Formula  Symmetry  System  Functional  Remark  Result  measured
In2NP  R3m  -  r²SCAN  -  mean density of states in a window of roughly ±0.4 eV centred on EF 0.089 states/eV per atom  -
potassium mercury arsenide KHgAs  P63/mmc  (11-20)-oriented surface, film 6.8 angstroms in thickness  r²SCAN  -  computed Eg 0.45 eV  bulk KHgAs (P63/mmc): band gap = 0.14 eV (single crystal, thermal activation fit of resistivity)
tin silicide SnSi3  R3m  -  GGA-PBE  -  cell volume per atom 24.0 Å^3/atom  -
PtCuSn2  Pnnm  (010) surface, 10.5 Å film  LDA  doubtful: it includes the strain energy of another functional's geometry  surface energy 1.16 J/m²  -